How well do first-principles methods describe TbNiGe2 (Cmcm)?

Volume. Calculations give 18.07 Å³/atom with GGA-PBE, 17.26 Å³/atom with revTPSS, 17.27 Å³/atom with GGA-PBEsol and 17.59 Å³/atom with r²SCAN. Experiment gives 17.06 Å³/atom (diffraction).